Compound & Symmetry & System & expt. & Method & Remark & Result \\
\hline
SrNi$_{2}$B$_{2}$N & No. 139 & - & - & HSE & - & bulk modulus 151 GPa \\
Cs$_{2}$TlVSe$_{4}$ & No. 121 & uniaxial strain ε = -1.5% along [110] & - & MACE-MPA-0+D3(BJ) (machine-learned potential) & - & lowest Γ-point phonon frequency excluding acoustic modes (imaginary reported as negative) 26.11 cm⁻¹ \\
Fe$_{2}$CoPt$_{2}$Ni & No. 99 & - & - & PBEsol+DMFT & - & calculated band gap 0.00 eV \\
SnSi2 & I-4m2 & -1% biaxial strain in the (001) plane & - & GLLB-SC & - & calculated direct gap E$_{g}$,dir 0.646 eV \\
CsCaSbBr6 & P312 & - & - & PET-OMAD-S (machine-learned potential) & - & elastic stiffness coefficient c$_{44}$ 4.57 GPa; VRH Poisson's ratio 0.355; longitudinal wave speed c$_{L}$ in a polycrystal 2.184 km s⁻¹; transverse elastic wave velocity in the polycrystal 1.036 km s⁻¹; Debye temperature Θ$_{D}$ from the average sound velocity 100.4 K \\
LuIn$_{3}$C$_{6}$N$_{12}$ & No. 146 & - & - & GGA-PBEsol & - & low-frequency dielectric constant 9.5 \\
Sc2Si3Ge & R-3m & on the lattice of Sc2Al3Ge & - & HISS & - & calculated band gap 0.00 eV \\
Nb$_{5}$Ni & No. 65 & -1% isotropic strain within the (001) plane & unstrained Nb5Ni (Fd-3m): volume = 16.44 Å³/atom (diffraction) & HSE & - & mean atomic volume 16.4 A^3/atom \\
Rb$_{2}$SCl$_{4}$I$_{2}$ & No. 139 & - & - & GGA-PBEsol & doubtful & low-frequency dielectric constant 56.0 \\
W$_{3}$VC$_{2}$N$_{2}$ & No. 166 & - & - & PET-OMat-S (machine-learned potential) & without LO-TO splitting & maximum zone-center phonon frequency (no LO-TO splitting) 671 cm⁻¹ \\
FeCd$_{3}$Se$_{4}$ & No. 111 & - & - & GGA-PBEsol & - & density of states within about 0.4 eV of the Fermi energy 0.368 states/eV per atom; maximum zone-centre vibrational frequency of the computational cell 240.8 cm⁻¹; largest local spin magnetic moment μ$_{spin}$ 3.166 Bohr magnetons \\
CdI2-type germanium diiodide & No. 164 & +1.5% (0001) biaxial strain, out-of-plane dimension fixed & unstrained GeI2 (P-3m1): band gap = 2.59 eV (optical measurement) & DFT-LDA & - & calculated band gap 1.73 eV \\
HfSnS3Te & P3m1 & - & - & r2SCAN+rVV10 & - & density of states within about 0.2 eV of the Fermi energy 0.216 states/eV per atom \\
Nb2Fe & P-3m1 & - & - & HSE & doubtful: a missing or small moment may come from starting with too little spin, or none & E$_{form}$ 0.37 eV atom⁻¹ \\
ZnLi$_{3}$ & No. 221 & - & - & HSE & - & lowest Γ-point phonon frequency excluding acoustic modes (imaginary reported as negative) 177.9 cm⁻¹ \\
La2LuY3Bi6 & C2/m & - & - & r²SCAN & - & density of states within about 0.4 eV of the Fermi energy 0.124 states/eV per atom; maximum zone-centre vibrational frequency of the computational cell 160.2 cm⁻¹; alloy formation enthalpy from the R$\bar{3}$m parent compounds LaYBi$_{2}$ and LuYBi$_{2}$ 11.09 meV atom⁻¹ \\
Cu$_{2}$CdSiS$_{2}$Te$_{2}$ & No. 5 & uniaxial strain ε = +2% along [001] & - & AM05+U & - & strain-induced change in total energy 1.322 meV atom⁻¹; uniaxial stress (+ tensile, − compressive) 0.952 GPa \\
CsCdTlF₄ & I4mm, #107 & - & - & HSE & - & electron band mass 0.58 m_0 \\
Mg$_{2}$La$_{3}$Zn & No. 65 & - & - & SG4 & - & mean atomic volume 28.2 A^3/atom \\
RbH$_{2}$I & No. 59 & - & - & r2SCAN+D3(BJ) & without LO-TO splitting & maximum zone-center phonon frequency (no LO-TO splitting) 4342 cm⁻¹ \\
K$_{2}$SrOsO$_{6}$ & No. 225 & - & - & GGA-PBEsol & - & longitudinal wave speed c$_{L}$ in a polycrystal 5.061 km s⁻¹; transverse elastic wave velocity in the polycrystal 2.604 km s⁻¹; Debye temperature Θ$_{D}$ from the average sound velocity 348.1 K \\
zinc indium selenide & No. 111 & -1% isotropic strain within the (001) plane & - & HISS & - & lowest Γ-point phonon frequency excluding acoustic modes (imaginary reported as negative) 59.97 cm⁻¹ \\
CdZn3Se4 & P-4m2 & +0.75% biaxial strain in the (110) plane & CdZn3Se4 (alloy, F-43m): band gap = 2.46 eV (film, 15 K, photoluminescence) & MS-PBEl & - & calculated direct gap E$_{g}$,dir 1.246 eV \\
sodium hexafluorostannate & No. 162 & - & - & r²SCAN & - & low-frequency dielectric constant 4.7 \\